cerussite (PbCO3) (space group Pnma) by r2SCAN, corrected for spin-orbit coupling → formation energy from the elements -1.42 eV atom⁻¹; vs measured: formation enthalpy -166.7 kcal/mol
AsCNb2 MAX phase by RPBE → formation energy from the elements -0.61 eV atom⁻¹
cubic GaPd2Zr (space group Fm-3m, no. 225) by B3LYP → formation energy from the elements -0.80 eV atom⁻¹
elpasolite BiCl6Cs2Na by HSE06+D3 → formation energy from the elements -1.86 eV atom⁻¹
alpha-P2Zn3 (space group P4_2/nmc, no. 137) by revPBE+D3 → formation energy from the elements -0.11 eV atom⁻¹; vs measured: formation enthalpy -160 kJ/mol (298 K, thermochemical tables)
tetragonal GaTe2Tl (space group I4/mcm, no. 140) by optB86b-vdW → formation energy from the elements -0.35 eV atom⁻¹
α-FeP4 by AM05 → formation energy from the elements -0.49 eV atom⁻¹
cotunnite-type SnCl2 (space group Pnma) by LAK → formation energy from the elements -1.27 eV atom⁻¹; vs measured: formation enthalpy -325.1 kJ/mol (298 K)
BiTaO4 (space group Pnna) by HSEsol → formation energy from the elements -2.33 eV atom⁻¹
NiB (space group Cmcm) by PBE0 → formation energy from the elements -0.23 eV atom⁻¹; vs measured: formation enthalpy -46.4 kJ/mol (orthorhombic, 298 K)
tetragonal FeO4Sb2 (space group P4_2/mbc, no. 135) by revPBE → formation energy from the elements -1.06 eV atom⁻¹
orthorhombic B2Mg3O6 (space group Pnnm, no. 58) by LDA → formation energy from the elements -2.97 eV atom⁻¹
ScOs2 (space group P63/mmc) by PET-OMATPES (a learned potential that was trained on r2SCAN), at its own relaxed structure and not DFT's → formation energy from the elements -0.44 eV atom⁻¹
orthorhombic CsSe3YZn (space group Cmcm, no. 63) by LDA → formation energy from the elements -1.45 eV atom⁻¹
orthorhombic CsHO (space group Cmc2_1, no. 36) by PET-MAD (a learned potential that was trained on r2SCAN), at its own relaxed structure and not DFT's → formation energy from the elements -1.40 eV atom⁻¹; vs measured: CsHO (Cmcm): formation enthalpy -416.2 kJ/mol (298.15 K)
orthorhombic Cu2S4SnTl2 (space group Ibam, no. 72) by r2SCAN+D4 → formation energy from the elements -0.42 eV atom⁻¹